crystal & space group & case & functional & volume [Å³/atom] & observed \\
\hline
BiNbO4 & P2/c & - & SevenNet-0 (machine-learned potential) & 14.0 & BiNbO4 (P-1): volume 13.55 Å³/atom (diffraction) \\
TiCu$_{5}$ & No. 216 & +0.5% uniaxial strain along [110] & EAM (force field) & 13.2 & - \\
Mo$_{2}$IrPt$_{5}$ & No. 38 & +2% biaxial strain in the (001) plane & r2SCAN meta-GGA & 15.5 & - \\
HfAl8 & I4/mmm & - & LDA+SOC & 16.2 & - \\
Cs4Pd2Te3Se & Pm & - & r2SCAN+rVV10 & 35.8 & - \\
MoNiAg$_{2}$Al$_{6}$ & No. 38 & at 6 GPa & PET-MAD-S 1.6 (machine-learned potential) & 14.4 & - \\
Zr$_{2}$Ru$_{6}$C & No. 225 & - & PET-MAD-S 1.6 (machine-learned potential) & 14.2 & - \\
Bi$_{2}$GeO$_{5}$ & No. 36 & - & r2SCAN meta-GGA & 14.7 & volume 14.46 Å³/atom (diffraction) \\
ordered Hf$_{0.5}$Ti$_{2.5}$C$_{2}$ & No. 156 & - & DFT (PBEsol) & 12.5 & - \\
ordered In$_{0.5}$Ga$_{0.5}$P & No. 25 & - & OFR2 & 18.7 & - \\
La$_{4}$Ir$_{3}$Zn & No. 25 & - & r2SCAN meta-GGA & 24.7 & - \\
TiCo$_{2}$NiSi$_{5}$ & No. 156 & +0.8% uniaxial strain along [11-20] & MACE-MPA-0 (machine-learned potential) & 13.6 & - \\